Computed values

| formula | symmetry | system | experiment | method | remark | result |
|---|---|---|---|---|---|---|
| K<sub>2</sub>CdHgBr<sub>6</sub> | P4/mmm | P = 4.5 GPa | - | DFT (PBEsol) | - | V/N 29.2 Å^3/atom |
| NiAg<sub>3</sub> | P4/mmm | under uniaxial strain of -1.5% in the [110] direction | - | DFT (PBEsol) | - | lattice constant a 2.798 Å; unit-cell parameter c 7.649 Å; ρ<sub>calc</sub> 10.60 g/cm³; average nearest-neighbor distance ⟨d<sub>NN</sub>⟩ 2.666 Å; shortest center-to-vertex distance in the Ni coordination polyhedron 2.623 Å; longest Ni–X distance (X = first-shell neighbor) 2.798 Å |
| HfSnS<sub>4</sub> | P-3m1 | P = 2 GPa | - | PBE+D3(BJ) | - | electron effective mass 0.43 m0 |
| SnSSe | C2 | C2 order | - | DFT (PBEsol) | - | energy difference ΔE with respect to the I212121 ordered configuration 0.286 meV/atom |
| NaAs<sub>2</sub> | Fd-3m | - | - | SevenNet-0 (machine-learned potential) | - | elastic constant C<sub>11</sub> 36.24 GPa; elastic constant C<sub>12</sub> 47.66 GPa; elastic constant C<sub>44</sub> 0.57 GPa |
| Ga<sub>2</sub>AlPAs<sub>2</sub> | Imm2 | biaxially strained by +1% in the (001) plane | - | DFT (PBE) | - | electron effective mass 0.07 m0 |
| Sr2GaNbN4 | P4mm | - | - | DFT (r2SCAN) | doubtful | electron effective mass 0.37 m0 |
| rock-salt CsCl | Fm-3m | +0.5% uniaxial strain along [111] | unstrained CsCl (Pm-3m): band gap = 8.2 eV | HSE06@PBE | - | calculated bandgap 6.28 eV |
| Fe<sub>5</sub>Co | P-3m1 | biaxially strained by -0.8% in the (0001) plane | - | EAM (force field) | - | elastic strain energy 1.283 meV/atom; direction-averaged in-plane stress σ<sub>ip</sub> (positive for tension) -2.271 GPa |
| Cu3In2AlO6 | P-3m1 | - | - | WC | - | calculated bandgap 0.50 eV |
| Hf4N3 | I4/mmm | - | - | rev-vdW-DF2 | - | electronic density of states near the Fermi level (within about 0.2 eV) 0.441 states/eV per atom |
| Mg<sub>2</sub>H<sub>2</sub>GeO<sub>5</sub> | Imm2 | - | - | DFT (PBEsol) | - | formation energy from the elements -1.98 eV/atom |
| KPb2Br5 | I4/mcm | - | - | PET-OMat-S (machine-learned potential) | - | elastic constant C<sub>44</sub> 5.41 GPa; Poisson's ratio (Voigt–Reuss–Hill average) 0.268; longitudinal sound velocity v<sub>l</sub> (polycrystalline) 2.105 km s⁻¹; v<sub>t</sub> (polycrystal) 1.185 km s⁻¹; Debye temperature (elastic) 121.3 K |
| baddeleyite TiO<sub>2</sub> | - | P = 4 GPa | TiO2 (anatase, I41/amd) at ambient pressure: smallest direct gap = 3.5 eV | DFT (PBE) | - | calculated min. direct gap 2.255 eV |
| W<sub>3</sub>MoSe<sub>4</sub>Te<sub>4</sub> | Pmm2 | - | - | PBE+D3(BJ) | - | directionally averaged hole effective mass (harmonic mean) 1.198 m0 |
| Ge<sub>3</sub>Si<sub>5</sub>C<sub>4</sub> | Pm | biaxially strained by -1.2% in the (100) plane | - | DFT (PBE) | doubtful | elastic strain energy 2.312 meV/atom |
| WMoS6 | Amm2 | +3% biaxial strain in the (001) plane | - | rVV10 | - | lattice constant a 4.790 Å; unit-cell edge length b 4.508 Å; unit-cell parameter c 16.77 Å; ρ<sub>calc</sub> 4.329 g/cm³; average nearest-neighbor distance ⟨d<sub>NN</sub>⟩ 2.267 Å; shortest center-to-vertex distance in the W coordination polyhedron 2.139 Å |
| CaCr2PAs | I4mm | - | - | PW91 | - | magnetization M 0.51 μB/atom |
| HgPtP | P4/nmm | P = 1.5 GPa | - | DFT (PBE) | - | V/N 18.2 Å^3/atom |
| spinel ZnGa<sub>2</sub>O<sub>4</sub> | - | - | - | PBEsol+D3 | - | V/N 10.4 Å^3/atom |
| Au5PdSn2 | Pmm2 | - | - | DFT-LDA | - | electronic density of states near the Fermi level (within about 0.2 eV) 0.291 states/eV per atom |
| RuAsN | Pmn2<sub>1</sub> | - | - | PET-OMat-S (machine-learned potential) | without LO-TO splitting | maximum zone-center phonon frequency (no LO-TO splitting) 597 cm-1 |
| Pb2TiSnO6 | Pmm2 | +0.75% biaxial strain in the (001) plane | - | DFT-LDA | - | calculated min. direct gap 1.910 eV |
| FePtNi | I4mm | - | - | DFT (PBE) | - | avg. Fermi velocity v<sub>F</sub> 2.927 10⁵ m/s; largest on-site spin moment 2.985 μB |
| TaVSe<sub>5</sub> | Pm | biaxially strained by +1% in the (001) plane | - | DFT-LDA | doubtful: the gap is so narrow that the bands may be inverted | directionally averaged hole effective mass (harmonic mean) 1.514 m0 |
| In<sub>2</sub>ClBr | - | free-standing 2D crystal | - | DFT (PBE) | - | electron effective mass 0.32 m0 |
| PdCuIn<sub>4</sub> | I422 | - | - | MACE-MPA-0 (machine-learned potential) | - | softest optical mode frequency at q = 0 (negative if unstable) 63.70 cm-1 |
| Cs<sub>2</sub>FeGaS<sub>4</sub> | C2 | biaxially strained by -1.5% in the (001) plane | - | SevenNet-l3i5 (machine-learned potential) | - | elastic strain energy 1.136 meV/atom; direction-averaged in-plane stress σ<sub>ip</sub> (positive for tension) -0.392 GPa |
| ZnSnO<sub>3</sub> | C2/m | - | - | MACE-MPA-0 (machine-learned potential) | - | Hill-averaged shear modulus G<sub>H</sub> 46.15 GPa; VRH Young's modulus 122.8 GPa |
| SbNb<sub>2</sub>AsO<sub>10</sub> | Pm | - | - | DFT (r2SCAN) | - | shortest center-to-vertex distance in the As coordination polyhedron 1.714 Å; longest As–X distance (X = first-shell neighbor) 2.038 Å |
| tetragonal PbTiO<sub>3</sub> | - | under uniaxial strain of -2.25% in the [001] direction | unstrained PbTiO3 (P4mm): volume = 12.66 Å³/atom (90 K, diffraction) | DFT (PBE) | - | V/N 13.9 Å^3/atom |
| rock-salt SiC | Fm-3m | - | SiC (24-layer polytype, R3m): volume = 10.37 Å³/atom (diffraction) | DFT (PBEsol) | - | V/N 8.2 Å^3/atom |